Simulation summary

With Tersoff (force field), we obtain for ordered Si₀.₀₆₂₅Ge₀.₉₃₇₅ in P3m1 a V/N of 22.5 A^3/atom. Calculations on ordered Sn₀.₇₅Si₀.₂₅O₂ in Immm with DFT-PBE yield a V/N of 11.4 A^3/atom. With DFT (LDA), we obtain for Janus SnSSe a V/N of 23.3 A^3/atom. Calculations on NiPdPt₂Fe₂ in Cm with DFT (LDA) yield a V/N of 12.8 A^3/atom. With EAM (force field), we obtain for Ni₂Al₃ in R-3m ([0001] axis strained uniaxially by +2%) a V/N of 13.7 A^3/atom. Calculations on GeSi₅ in Imm2 ([001] axis strained uniaxially by +1%) with Tersoff (force field) yield a V/N of 20.5 A^3/atom. Calculations on NbTaTiC₃ in P-3m1 (P = 8 GPa) with DFT-PBEsol yield a V/N of 10.4 A^3/atom. With DFT-PBEsol, we obtain for NbHfCaCsO₆ in F-43m a V/N of 13.6 A^3/atom. With DFT-PBEsol, we obtain for Cd₂AsCl in R3m a V/N of 28.8 A^3/atom. With DFT-PBEsol, we obtain for ordered Si₀.₅Ge₀.₅ in Pmma ([001] axis strained uniaxially by -1.6%) a V/N of 21.3 A^3/atom. With WC, we obtain for MoWGeSi₃ in Amm2 a V/N of 13.8 A^3/atom. With DFT-PBEsol, we obtain for HfV2N3 in P-3m1 a V/N of 9.4 A^3/atom. Calculations on NaLaTi2O6 in Amm2 with rSCAN (remark: doubtful) yield a V/N of 11.7 A^3/atom. In experiments on Ga2CdS4 (I-4), the volume is 22.37 Å³/atom (diffraction). Calculations on defect chalcopyrite Ga₂CdS₄ in I-4 with PET-MAD-S 1.6 (machine-learned potential) yield a V/N of 22.8 A^3/atom. In experiments on unstrained WNiO4 (P2/c), the volume is 10.65 Å³/atom (diffraction). Calculations on wolframite WNiO₄ ([001] axis strained uniaxially by -0.75%) with PET-OMat-S (machine-learned potential) yield a V/N of 11.2 A^3/atom. Experiment gives ZrO2 (Fm-3m) a volume of 10.99 Å³/atom (diffraction). With DFT (r2SCAN), we obtain for fluorite ZrO₂ a V/N of 11.0 A^3/atom. With MACE-MPA-0 (machine-learned potential), we obtain for Sb2Ga2P3As in Pm a V/N of 28.0 A^3/atom. With DFT (LDA), we obtain for NiCo₂Fe₂ in I4mm a V/N of 9.8 A^3/atom. With r²SCAN+rVV10, we obtain for Al₂B₄N₅P in Cm (P = 1.5 GPa) a V/N of 11.5 A^3/atom. Experimentally, BaAu2 (P6/mmm) has a volume of 27.44 Å³/atom (diffraction). Calculations on BaAu2 in P6/mmm with DFT (LDA) yield a V/N of 26.4 A^3/atom. Calculations on Pt₂HfSe₆ in P-3m1 ([1-100] axis strained uniaxially by +0.5%) with PBE+D3(BJ) yield a V/N of 21.6 A^3/atom. With PBE+U, we obtain for TiSnBa₂O₆ in Amm2 a V/N of 14.1 A^3/atom. Calculations on PdPt5GeSi5 in Pm with MACE-MPA-0 (machine-learned potential) yield a V/N of 14.7 A^3/atom. Measurements on Zn3Au (Pm-3n) find a volume of 15.43 Å³/atom (diffraction). With MACE-MPA-0 (machine-learned potential), we obtain for Zn₃Au in Pm-3m a V/N of 15.4 A^3/atom.